| Crystal | Symmetry | System | Theory | Remark | Magnetic moment per atom [μB per atom] | expt. |
|---|---|---|---|---|---|---|
| LaCeCu2Si2 | P-6m2 | - | PBEsol | - | 0.11 | - |
| KTi2F7 | Cmmm | - | r²SCAN | - | 0.20 | - |
| O$_{7}$Si$_{2}$VZr | No. 5 | alternating spin-up and spin-down (110) planes | HSE06 | - | 0.00 | - |
| CrHfF6 | R-3 | - | vdW-DF-cx | - | 0.50 | - |
| F$_{4}$MnZn | No. 2 | - | SOGGA11 | not the ground state | 0.83 | - |
| GaMn$_{3}$Se$_{8}$V | No. 160 | - | PBEsol | doubtful | 0.47 | - |
| AgCrPt$_{2}$ | No. 123 | - | BEEF-vdW | - | 0.00 | - |
| RbCrS2O8 | P-3 | - | r2SCAN+SOC | - | 0.25 | saturation moment per atom = 0.25 μB (powder, 1.8 K, magnetisation against field) |
| Al$_{3}$MnSi$_{2}$Y$_{3}$ | No. 189 | - | AM05 | - | 0.22 | - |
| Ge$_{2}$Mn$_{2}$U | No. 139 | (001) in-plane biaxial strain of +2.4% | HSE06 | - | 2.22 | Ge2Mn2U (I4/mmm): net moment = 1.2 μB/atom (roughly, at a low temperature, by pulsed-field magnetisation, on a single crystal) |
| Ag$_{2}$EuSi$_{2}$ | No. 139 | (110) in-plane biaxial strain of +0.8% | PBEsol | - | 1.35 | - |
| Mn3Ga2Si | Cmmm | - | PBEsol | - | 1.07 | - |